We ran B3LYP on BeHgZn2S4 (#160) and found that its calculated E_g^dir is 2.200 eV. When MgCdZn4O6 (#25) is calculated with HSE06, the calculated E_g^dir is 2.168 eV. We ran r2SCAN on Ca2Y2AgAuTe6 (Amm2) (+1% biaxial strain in the (001) plane) and found that its calculated E_g^dir is 1.226 eV. We ran HSE06 on Pb5SeTe4 (#166) and found that its calculated E_g^dir is 1.101 eV. When Sr2YSbO6 (C2/m) (on the lattice of Sr2ScSbO6) is calculated with optB88-vdW, the calculated E_g^dir is 3.852 eV. When LaGaF6 (#148) (in the LaRhF6 lattice) is calculated with r2SCAN0, the calculated E_g^dir is 10.33 eV. When Be2Zn3S4Se (I-4m2) is calculated with HSE06, the calculated E_g^dir is 3.868 eV and the hole conductivity effective mass (directional harmonic mean) is 0.439 m_0. When chalcopyrite zinc tin antimonide ((110) plane strained biaxially by +1.5%, remaining dimensions unchanged) is calculated with HSE06, the calculated E_g^dir is 0.277 eV, the elastic strain energy is 5.243 meV atom⁻¹ and the mean biaxial stress (tension positive) is 1.822 GPa. Measurements on unstrained ZnSnSb2 (chalcopyrite, I-42d) find a band gap of 0.4 eV (298 K). We ran LDA on CdPbF6 (#148) ((0001) plane strained biaxially by +3%, remaining dimensions unchanged) and found that its calculated E_g^dir is 2.286 eV. When NaLiSnF6 (#149) (in the NaLiTiF6 lattice) is calculated with DD-r2SCANH, the calculated E_g^dir is 11.87 eV. We ran r2SCAN on RuTeSe (#31) and found that its calculated E_g^dir is 1.096 eV. When MgZn3O4 (#121) ([100] axis strained uniaxially by -0.5%) is calculated with evGW@r2SCAN, the calculated E_g^dir is 4.143 eV. As measured, Mg0.25Zn0.75O (alloy, wurtzite, P63mc) has a band gap of 3.8 eV (film, 300 K, optical absorption). When AlBAs2 (#115) (-1.5% (001) biaxial strain) is calculated with r2SCAN, the calculated E_g^dir is 0.866 eV. We ran PBEsol on RbCu3O2 (#164) and found that its calculated E_g^dir is 1.415 eV. We ran HISS on MgBeZn2Te4 (#160) (-2.4% (10-10) biaxial strain) and found that its calculated E_g^dir is 3.019 eV, its elastic strain energy is 10.01 meV atom⁻¹ and its mean biaxial stress (tension positive) is -2.421 GPa. When cadmium metastannate (#63) is calculated with HSE06, the calculated E_g^dir is 2.492 eV. In experiments on CdSnO3 (Pnma), the optical gap is 3.0 eV (at an unstated temperature).